DFT results

DFT-HSE06 run on Ba3Zr2S7 (I4/mmm) finished: calculated least direct gap = 1.58 eV, calculated band gap with spin-orbit coupling = 1.23 eV [experimental value: Ba3Zr2S7 (P42/mnm): band gap 1.28 eV (single crystal, 295 K, photoluminescence peak)]
DFT-HSE06 run on monoclinic MnAuF6 (C2/c) finished: calculated least direct gap = 2.11 eV, calculated band gap with spin-orbit coupling = 2.02 eV
DFT-HSE06 run on triclinic AuBr2 (P-1) finished: calculated least direct gap = 1.46 eV, calculated band gap with spin-orbit coupling = 1.13 eV, calculated least direct gap with spin-orbit coupling = 1.45 eV
DFT-HSE06 run on monoclinic Na3Y2ScS6 (C2/m) finished: calculated least direct gap = 3.49 eV, calculated band gap with spin-orbit coupling = 3.05 eV
DFT-HSE06 run on monoclinic C10H18MnN4O10 (C2/m) finished: calculated least direct gap = 2.72 eV
DFT-HSE06 run on MgTiO3 (P-1) finished: calculated least direct gap = 5.32 eV, calculated band gap with spin-orbit coupling = 5.25 eV [experimental value: MgTiO3 (R-3): band gap 3.7 eV (298 K); MgTiO3 (geikielite, R-3): band gap 3.7 eV]
GW (G₀W₀@r2SCAN) run on defect chalcopyrite zinc indium telluride finished: calculated least direct gap = 1.94 eV, quasiparticle weight at valence top = 0.77, quasiparticle weight at conduction bottom = 0.79, calculated band gap with spin-orbit coupling = 1.67 eV, calculated least direct gap with spin-orbit coupling = 1.67 eV [experimental value: smallest direct gap 1.87 eV (reflectivity), band gap 1.4 eV (roughly, a direct gap, at an unstated temperature, by optical absorption)]
DFT-HSE06 run on hexagonal Rb2Se2 (P-62m) finished: calculated least direct gap = 2.20 eV, calculated band gap with spin-orbit coupling = 1.75 eV, calculated least direct gap with spin-orbit coupling = 2.09 eV